First-principles data

| Crystal | Symmetry | System | Theory | Remark | Result | observed |
|---|---|---|---|---|---|---|
| InAl3N3As | P3m1 | on the lattice of InGa3N3As | r²SCAN+D3(BJ) | doubtful: the k-mesh, or the interpolation on it, may be too coarse | average DOS within approximately ±0.2 eV of the Fermi level 0.112 states/eV per atom | - |
| B1 lead sulfide | - | under uniaxial strain of +3% in the [110] direction | PBE | - | ρ 7.246 g cm⁻³; average nearest-neighbor distance ⟨dNN⟩ 2.997 Å; d_min(Pb–first shell) 2.997 Å; first-shell Pb bond distance (max.) 3.026 Å; avg. transverse strain εT -0.898 % | unstrained PbS (cubic, Fm-3m): density 7500 kg/m³ (299 K) |
| simple cubic arsenic | - | - | r²SCAN+rVV10 | - | average DOS within approximately ±0.2 eV of the Fermi level 0.395 states/eV per atom; average Fermi velocity 16.52 10⁵ m/s; Voigt–Reuss–Hill shear modulus 44.94 GPa; VRH-averaged elastic modulus E 115.0 GPa; ΔE relative to Cmce 120.4 meV atom⁻¹; Poisson's ratio from the Hill-averaged bulk and shear moduli 0.280 | As (R-3m): Young's modulus 39 GPa |
| LaAuAl3 | I4mm | at 3 GPa | PBEsol | - | min. optical phonon freq. at Γ (imag. as negative) 86.40 cm⁻¹ | - |
| tetragonal ordered GaP0.5Sb0.5 | P-4m2 | - | PBEsol | - | formation enthalpy -0.19 eV per atom | - |
| Ru2MoSi6 | I4/mmm | - | r2SCAN | - | average DOS within approximately ±0.2 eV of the Fermi level 0.407 states/eV per atom | - |
| orthorhombic CuPt3 | Pmmm | external pressure of 10 GPa | PBE | - | lattice parameter a 2.732 Å; cell length b 3.846 Å; c lattice constant 5.425 Å; ρ 18.90 g cm⁻³; average nearest-neighbor distance ⟨dNN⟩ 2.673 Å; d_min(Cu–first shell) 2.703 Å | - |
| In2SeS | R3m | - | PBE+D3 | - | hole effective mass mh* harmonically averaged over directions 0.176 m_0 | - |
| FePtPdNi | Pmmm | - | PBEsol | - | net magnetic moment μ 1.16 μB/atom | - |
| Al5PAs4 | I-4 | on the lattice of Ga5PAs4 | LDA | - | calculated VBM–CBM gap 1.29 eV | - |
| orthorhombic ordered Mg0.75Zn0.25Te0.875Se0.125 | Imm2 | -1.5% (001) biaxial strain | HSE06@PBE | - | calculated VBM–CBM gap 1.09 eV | - |
| monoclinic AlNbO4 | C2/m | +5.4% shear strain between [001] and [010] | PW91 | doubtful | electron effective mass m* 1.36 m_0 | - |
| Sn3Ge3Si2 | P3m1 | at 6 GPa | GFN1-xTB (tight binding) | - | cell volume per atom 24.7 Å³/atom | - |
| monoclinic niobium dioxide | C2/m | +0.75% (001) biaxial strain | PET-OMAD-S (machine-learned potential) | - | E(ε) − E(0) 8.669 meV atom⁻¹; mean in-plane stress (negative in compression) 3.028 GPa | - |
| WC-type tantalum nitride | - | -1.5% (0001) biaxial strain | SevenNet-0 (machine-learned potential) | without LO-TO splitting | highest phonon wavenumber at q = 0 (without LO–TO splitting) 539 cm⁻¹ | - |
| monoclinic InN6Sc2Y3 | P2/m | - | PBE | - | min. optical phonon freq. at Γ (imag. as negative) 66.77 cm⁻¹ | - |
| rhombohedral ordered Cd0.5Zn0.5SnO3 | R3 | -1.6% (0001) biaxial strain | LDA | - | electron effective mass m* 0.16 m_0 | - |
| cubic ordered ZnTe0.25Se0.75 | P-43m | - | PBE | - | electron effective mass m* 0.09 m_0 | - |
| w-indium nitride | - | under uniaxial strain of +3% in the [0001] direction | r2SCAN | - | E(ε) − E(0) 7.905 meV atom⁻¹; uniaxial tensile stress (negative in compression) 5.641 GPa | - |
| tetragonal ordered Hf0.5Ti0.5O2 | I4_1/a | - | PBEsol | - | calculated VBM–CBM gap 3.20 eV | Hf0.5Ti0.5O2 (orthorhombic, Pbcn): optical gap 3.42 eV (nanostructure, nanocrystalline sputtered film, allowed indirect transition, optical transmission) |
| tetragonal indium bismuthide | P4/nmm | - | MS2 | - | calculated VBM–CBM gap 0.00 eV | - |
| GaBAs2 | R3m | - | PBEsol | - | cell volume per atom 18.0 Å³/atom | - |
| In2AlP2As | Imm2 | - | LDA | - | cell volume per atom 23.9 Å³/atom | - |
| trigonal NbS6SbSr | P312 | under uniaxial strain of +1.5% in the [0001] direction | LDA | - | avg. transverse strain εT -0.308 % | - |
| face-centered cubic cobalt | - | - | EAM (force field) | - | compression modulus 175 GPa | bulk modulus 182 GPa (300 K) |
| monoclinic ordered Hf0.5Zr0.5VSi2 | Pm | - | PBEsol | - | average DOS within approximately ±0.2 eV of the Fermi level 0.659 states/eV per atom | - |
| triclinic F18Li6MnV2 | P1 | - | PBE+U | - | cell volume per atom 11.2 Å³/atom | - |
| rhombohedral ordered Ba2NCl0.2Br0.8 | R-3m | under uniaxial strain of +1.5% in the [11-20] direction | PET-OMAD-S (machine-learned potential) | - | cell volume per atom 28.3 Å³/atom | - |
| monoclinic Fe3Ni2Pd | C2/m | (001) biaxial strain, ε∥ = +2%, ε⊥ = 0 | WC | - | net magnetic moment μ 1.65 μB/atom | - |
| tetragonal ordered Mg0.5Cd0.25Zn0.25Se | P4/mmm | -0.75% (110) biaxial strain | r2SCAN | doubtful | average DOS within approximately ±0.2 eV of the Fermi level 0.061 states/eV per atom | - |
| Sn3ZnSeTe3 | R3m | - | PBE | - | formation enthalpy -0.23 eV per atom | - |
| Au2PCl | R3m | - | PBE | - | cell volume per atom 23.1 Å³/atom | - |